Simulation summary

r²SCAN+D3(BJ) run on C₁₀H₉N₃ [P1̄, no. 2], at a pressure of 2 GPa (remark: doubtful: the cell isn't fully relaxed) finished: atomic volume = 8.6 A^3/atom [experimental value: C10H9N3 (P-1) at ambient pressure: volume 10.40 Å³/atom (200 K, diffraction)]
DFT-r2SCAN run on MgSc2N [P63/mmc], -1.5% biaxial strain in the (0001) plane finished: atomic volume = 17.4 A^3/atom
DFT-r2SCAN run on Y3CuS6 [P-1] finished: atomic volume = 22.2 A^3/atom
PET-OMat-S (machine-learned potential) run on M-type lutetium tantalate [C2/c, no. 15], -1% (001) biaxial strain finished: atomic volume = 11.8 A^3/atom [experimental value: unstrained LuTaO4 (P2/c): volume 11.92 Å³/atom (diffraction)]
SevenNet-0 (machine-learned potential) run on SrIn₂SnO₆ [R3̄, no. 148] finished: atomic volume = 16.0 A^3/atom
PET-MAD-S 1.6 (machine-learned potential) run on AgYPo₂ [P4/mmm, no. 123] finished: atomic volume = 31.3 A^3/atom
PBE0 run on TlSbTe₂ (thallium antimony telluride) [R3m, no. 160] finished: atomic volume = 34.3 A^3/atom [experimental value: TlSbTe2 (R-3m): volume 32.93 Å³/atom (diffraction)]
DFT-r2SCAN run on In2CO [R-3m], -0.8% biaxial strain in the (0001) plane finished: atomic volume = 14.7 A^3/atom